Calculated properties

formula	symmetry	case	method	calculated energy band gap [eV]	measured
ZnBe3Se4	I-42m, No. 121	-	hybrid DFT (HSE06)	3.52	-
Ti2CO2	R-3m, No. 166	-	hybrid DFT (HSE06)	0.97	-
BaP2N4	Ama2	-	hybrid DFT (HSE06)	4.87	-
HgAl2Te4	I-4, No. 82	-	HSE06 with spin-orbit coupling	1.66	-
B1 silver chloride	-	-	hybrid DFT (HSE06)	2.41	band gap 3.25 eV (indirect)
LiTcNF5	P-1, No. 2	-	DFT (r2SCAN)	1.53	-
CaMn2N3	P3112, No. 151	-	DFT (r2SCAN)	0.00	-
RbNaZn2Sb2	P-3m1	-	hybrid DFT (HSE06)	1.34	-
P2O2F4	P1, No. 1	-	r²SCAN+D4	5.65	-
GdTl4SbTe2	I4/mcm, No. 140	-	DFT (r2SCAN)	0.00	-
NaLiBa2F6	P21/c, No. 14	-	DD-r²SCANH with spin-orbit coupling	11.98	-
Rb2HgF4	I4/mmm, No. 139	-	HSEsol	3.54	-
TiSnO3	R3m, No. 160	-	hybrid DFT (HSE06)	2.60	TiSnO3 (R-3): band gap 1.82 eV (powder, diffuse reflectance)
Re6Co6Si	R-3m	-	DFT (r2SCAN)	0.00	-
LuSc3N4	Pm-3m, No. 221	start: HSE06	GW (G₀W₀@HSE06)	1.21	-
Zn2FeO3	Cmc21, No. 36	-	hybrid DFT (HSE06)	0.75	-
K3La3Te2S4	R-3m	-	hybrid DFT (HSE06)	1.76	-
lithium hydrosulfide	Pmc21, No. 26	-	r²SCAN+rVV10	3.90	-
Li3Ni4MnO8	I4/mmm, No. 139	-	DFT (r2SCAN)	0.00	-
K4Ta6O17	Cmmm, No. 65	-	DFT (r2SCAN)	1.51	-
Cs2TlInF6	C2/m	-	hybrid DFT (HSE06)	5.48	-
Li4LuO2F3	R3m, No. 160	-	hybrid DFT (HSE06)	6.32	-
Bi2Ge2Te5	P3m1, No. 156	-	hybrid DFT (HSE06)	0.54	-
RbBe2CN3	C2/c, No. 15	-	hybrid DFT (HSE06)	2.43	-
SrCaMgIrO6	P1, No. 1	-	DFT (r2SCAN)	0.44	-
Li3TaS4	Pmn21	-	DD-r²SCANH with spin-orbit coupling	4.77	-
Na5LiSb2	P-6m2, No. 187	-	DD-RSH-CAM with spin-orbit coupling	1.30	-
CsAl2Cl7	C2, No. 5	-	hybrid DFT (HSE06)	6.74	-
Ag3Au5S4	P1, No. 1	-	hybrid DFT (HSE06)	0.46	-
SrSi6N8	Imm2, No. 44	-	hybrid DFT (HSE06)	4.46	band gap 3.6 eV (powder, diffuse reflectance edge)
yttrium lithium fluoride	P4/nbm, No. 125	-	r²SCAN0	11.01	LiYF4 (I41/a): band gap 10.48 eV
K2CuFeCl6	P21, No. 4	-	r²SCAN+rVV10	0.00	-